According to GFN1-xTB (tight binding), RhCu7 (P-6m2, hexagonal) (10 GPa) has a V/N of 13.7 Å³ per atom.
According to TM, SrMgAg2In2 (P-3m1) has a V/N of 24.2 Å³ per atom.
According to DFT-LDA, SrO (P63/mmc) (+2% biaxial strain in the (11-20) plane) has a V/N of 16.5 Å³ per atom. When unstrained SrO (Fm-3m) is measured, the volume is 14.99 Å³/atom (diffraction).
According to BEEF-vdW, ZrNbCrC (P-6m2, hexagonal) has a V/N of 14.7 Å³ per atom.